| Formula | Space group | Case | Theory | Remark | Highest-frequency Γ mode without LO–TO splitting [cm-1] | expt. |
|---|---|---|---|---|---|---|
| orthorhombic In4PAsSb2 | Pmm2 | (001) in-plane biaxial strain of +1% | r2SCAN | without LO-TO splitting | 278 | - |
| Cd2Hg3Te5 | R3m | -3% biaxial strain in the (0001) plane | SevenNet-l3i5 (machine-learned potential) | without LO-TO splitting | 143 | - |
| monoclinic Hg3PI3 | Pm | - | PBEsol | without LO-TO splitting | 338 | - |
| tetragonal Cu2Al3 | I4/mmm | - | PET-OMat-S (machine-learned potential) | without LO-TO splitting | 269 | - |
| MnPt5 | Cmmm | - | PET-OMat-S (machine-learned potential) | without LO-TO splitting | 198 | - |
| Hf4Ga3Si5 | Cm | - | PBEsol | without LO-TO splitting | 377 | - |
| BiTe | Fm-3m | on the lattice of InTe | HSE06 | without LO-TO splitting | 123 | BiTe (P-3m1): highest zone-centre phonon = 128 cm⁻¹ (film, Raman at room temperature) |
| monoclinic SbGa3Se4Te2 | Cm | - | PET-MAD-S 1.6+D3(BJ) (machine-learned potential) | without LO-TO splitting | 271 | - |